Simulation summary

| compound | space group | system | method | calculated bandgap [eV] | experiment |
|---|---|---|---|---|---|
| Ge3Si | R3m, No. 160 | (11-20) surface, 9.9 Å film, hydrogen-capped | HSE06@PBE | 1.59 | - |
| Sr2Bi2O4BrCl | Amm2, No. 38 | - | HSE06+D3(BJ) | 4.34 | - |
| Bi3SbTe6 | Pm | sheet, 2 layers | r²SCAN+D3(BJ) | 0.81 | - |
| Al2CTe | R3m, No. 160 | - | hybrid DFT (HSE06) | 0.47 | - |
| proustite Ag3AsS3 | - | - | HSE06@PBE | 1.67 | band gap 2.0 eV (approximate) |
| Mg2CdZnO4 | P3m1, No. 156 | - | SCAN | 1.10 | - |
| zinc-blende InSb | F-43m | (110) surface, 11.7 Å film | DFT-PBEsol | 0.46 | bulk InSb (cubic, F-43m): band gap 0.18 eV (300 K) |
| SnO | Pmn21 | - | PBE0@PBE | 2.74 | SnO (P4/nmm): band gap 0.7 eV (indirect, approximate) |
| Sb2S3 | R-3m | sheet, 1 layer | PBE+D3(BJ) | 0.75 | bulk Sb2S3 (Pnma): band gap 1.78 eV (298 K, direct) |
| InGaN2 | P3m1, No. 156 | (11-20) surface, 6.7 Å film | HSE06@PBE | 1.79 | In0.5Ga0.5N (alloy, wurtzite, P63mc): band gap 1.75 eV (film, 295 K, optical absorption) |
| Hf2ZrMoC4 | C2/m | - | DFT-PBEsol | 0.00 | - |
| HfTaS2Te2 | P2/m, No. 10 | - | r²SCAN+rVV10 | 0.00 | - |